With r²SCAN, we obtain for Br6 Ce1 Cs2 (P$\bar{3}$m1) an E$_f$ of -2.12 eV/atom. Calculations on KNbO3 (Amm2) with MACE-MPA-0 (machine-learned potential) yield an E$_f$ of -2.60 eV/atom. In the lab, it shows a formation enthalpy of -1336 kJ/mol (orthorhombic perovskite, powder, 298 K, oxide melt solution calorimetry with thermochemical cycle). With MACE-MPA-0 (machine-learned potential), we obtain for Al1 Co1 Cu10 (P$\bar{6}$2m) an E$_f$ of 0.00 eV/atom. With AM05, we obtain for Y2PdAu3Ga4 (P-4m2) (remark: doubtful: it includes the strain energy of another functional's geometry) an E$_f$ of -0.67 eV/atom.